First-principles data

## AlN₃Sc₂, (101̄0) slab, roughly 8 Å in thickness, a {211} face of the cubic parent, outermost scandium substituted with gallium
DFT (PBE) results
valence band maximum below the vacuum level: 5.25 eV

## Ta2MoCN2 (space group Amm2), (010) surface, 13.6 Å film
DFT (r2SCAN) results
vacuum work function: 4.48 eV

## Al₄As₆GaIn (space group C222)
DFT (PBEsol) results
remark: doubtful
relative permittivity ε_r (electronic contribution, averaged over directions): 10.95
isotropically averaged refractive index n(λ → ∞): 3.308

## Ge₂NiTi (space group Pmn2₁), (100) surface plane, slab thickness = 7.7 Å
DFT-LDA results
density of states within about 0.2 eV of the Fermi energy: 0.622 states/eV per atom

## palladium, (110) slab, ≈8 Å thick, Pd → Pt substitution at the outermost Pd sites
DFT (PBEsol) results
computed bandgap: 0.00 eV

## wurtzite aluminum nitride (space group P6₃mc), (101̄0) surface plane, slab thickness = 8.1 Å
DFT (PBEsol) results
computed minimum direct band gap: 2.647 eV
lab value: bulk AlN (wurtzite, P63mc): band gap = 6.2 eV (300 K, direct)

## MoS₈W₃ (space group R3m), two-dimensional crystal, 1-layer slab
PBE0@PBE results
computed bandgap: 3.07 eV
lab value: Mo0.25W0.75S2 (R3m): optical gap = 1.9 eV (nanostructure, 1 layer, 295 K, reflectance contrast)

## AgBiK₂ (space group Cmcm), neutral Bi vacancy, 32-atom supercell, referenced to the pure elements
PET-OMat-S (machine-learned potential) results
E_form: 1.88 eV